First-principles data

When a sheet of Sn2SeS3 (P-3m1) (3 layers) is calculated with r2SCAN+rVV10, the electron affinity is 5.28 eV.
When the B3 aluminium antimonide(1 1 0) surface (19.8 Å thick layer) is calculated with HSE06@PBE, the electron affinity is 3.87 eV. When it is measured, the electron affinity is 3.6 eV ((110) face, photoelectric threshold minus the band gap).
When the SnSi2CGe2(11-20) surface (P3m1) (3.8 Å thick layer) is calculated with DFT-r2SCAN, the electron affinity is 4.31 eV.
We ran HSE06@PBE on the ordered In0.5Ga0.5Se0.5Te0.5(1 0 0) surface (C2) (12.7 Å thick layer) and found that its electron affinity is 4.15 eV.